First-principles data

double perovskite Ba2ScTaO6 (Fm-3m) by r2SCAN meta-GGA => static k value 38.1
orthorhombic Ga6P3As2Sb (Pmm2) by DFT (PBEsol) (remark: doubtful) => static k value 15.1
tetragonal SrBaCl2Br2 (P4mm) by r2SCAN meta-GGA => static k value 7.8
hexagonal NbKS2 (P-6m2) by DFT (PBEsol) => static k value 11.9
orthorhombic InGaAl3N5 (Imm2) by r2SCAN meta-GGA => static k value 117.3
BaMgS2O8 (R-3), +2.4% biaxial strain in the (10-10) plane, other dimensions held by DFT (PBEsol) => static k value 9.9
hexagonal CdBaOSe (P6_3mc) by r2SCAN meta-GGA => static k value 11.1
tetragonal SnMgNa2Se4 (I-4), P = 0.5 GPa by DFT (PBEsol) => static k value 9.7
cubic AcSCl (F-43m), +1% biaxial strain parallel to (111), zero out-of-plane strain by DFT (PBEsol) => static k value 12.7
Sc2GaAl2N5 (R3m) by DFT (PBEsol) => static k value 37.7
RbLiF2 (Cmcm) by DFT (PBEsol) => static k value 6.7
monoclinic PbAg2GeS2Se2 (C2) by r2SCAN meta-GGA => static k value 25.4
monoclinic In2Li2STe3 (C2) by DFT (PBEsol) => static k value 10.1
tetragonal barium molybdate, +2.4% strain along [100], no Poisson relaxation by DFT (PBEsol) => static k value 10.6 [experimental value: unstrained BaMoO4 (I41/a): static permittivity 9.84 (microwave dielectric measurement)]
orthorhombic Mg3TeS2 (Cmc2_1) by DFT (PBEsol) => static k value 7.8
orthorhombic GaAl4N5 (Immm) by DFT (PBEsol) => static k value 22.4